{"compound": "Fe2Co3Ge", "space_group": "No. 164", "method": "r2SCAN", "average volume per atom [Å^3/atom]": 11.6}
{"compound": "2H-barium cobaltate", "method": "r2SCAN+rVV10", "average volume per atom [Å^3/atom]": 12.8, "observed": "BaCoO3 (P-6m2): volume 13.11 Å³/atom (diffraction)"}
{"compound": "Li4Sn2Si3O12", "space_group": "No. 167", "method": "r2SCAN", "average volume per atom [Å^3/atom]": 11.5}
{"compound": "LiSnN", "space_group": "No. 186", "method": "HSE06+D3", "average volume per atom [Å^3/atom]": 14.0}
{"compound": "SrAuGa6", "space_group": "No. 123", "method": "r2SCAN", "average volume per atom [Å^3/atom]": 20.1}
{"compound": "KBa", "space_group": "No. 166", "method": "r2SCAN", "average volume per atom [Å^3/atom]": 72.8}
{"compound": "Li2SiOS2", "space_group": "No. 36", "method": "r2SCAN", "average volume per atom [Å^3/atom]": 17.0}
{"compound": "AuO", "space_group": "F-43m", "method": "r2SCAN", "average volume per atom [Å^3/atom]": 16.1}
{"compound": "NiAuIn2", "space_group": "No. 164", "method": "r2SCAN", "average volume per atom [Å^3/atom]": 19.7}
{"compound": "BaGaN", "space_group": "No. 12", "method": "r2SCAN", "average volume per atom [Å^3/atom]": 23.6}
{"compound": "Ba2NbN3", "space_group": "C2/c", "method": "r2SCAN", "average volume per atom [Å^3/atom]": 20.2}
{"compound": "KCaBr3", "space_group": "Pnma", "method": "r2SCAN", "average volume per atom [Å^3/atom]": 33.3}
{"compound": "CuIn31Te16S32", "space_group": "No. 8", "method": "r2SCAN+rVV10", "average volume per atom [Å^3/atom]": 30.8}
{"compound": "ZrRh31", "space_group": "Pm-3m", "system": "no spin", "method": "r2SCAN", "average volume per atom [Å^3/atom]": 13.9}
{"compound": "Ag2TeO3", "space_group": "P21/c", "method": "HSE06+D3", "average volume per atom [Å^3/atom]": 14.6, "observed": "volume 15.13 Å³/atom (diffraction)"}
{"compound": "Lu6Al2C", "space_group": "No. 123", "method": "r2SCAN+rVV10", "average volume per atom [Å^3/atom]": 22.5}